Q: What does r2SCAN meta-GGA give for the Zr2Ru3OsSi2(01-18) surface (space group R3m) (remark: may be polar)?
A: The E_surf is 2.22 J/m2.

Q: What does r2SCAN meta-GGA give for YHf2 (space group P6/mmm)?
A: The V/N is 24.9 Å³/atom.

Task: estimate the r2SCAN+rVV10 result for Pd11Ge2Te2 (space group Fd-3m).
Answer: E_form -0.38 eV/atom

Task: estimate the DFT (PBEsol) result for La2Zr4Ti2N9 (space group C2/m).
Answer: net magnetization 0.00 μB/atom

Task: estimate the r2SCAN meta-GGA result for CoNiAs (space group Amm2).
Answer: bulk modulus B0 156 GPa

Q: What does HSE06 hybrid DFT give for MgNiInTaO6 (space group R3)?
A: The calculated Eg^dir is 4.86 eV.

Q: What does r2SCAN meta-GGA give for TaFeAl (space group Imma)?
A: The bulk modulus B0 is 181 GPa.

Q: What does r2SCAN meta-GGA give for MgAl2SiP4 (space group Pmn21)?
A: The net magnetization is 0.00 μB/atom.

Q: What does r2SCAN meta-GGA give for HoNiGe3 (space group Cmmm)?
A: The bulk modulus B0 is 109 GPa.

Task: estimate the r2SCAN+U result for Ca10V6O25 (space group P-6).
Answer: net magnetization 0.00 μB/atom

Q: What does HSE06 hybrid DFT give for silver bismuthate (space group Pnn2)?
A: The calculated Eg is 0.61 eV.
In the lab, AgBiO3 (R-3) shows a band gap of 0.87 eV (powder, UV-vis spectra).

Q: What does DD-RSH-CAM give for B6O3N4 (space group P31m)?
A: The calculated Eg is 7.30 eV.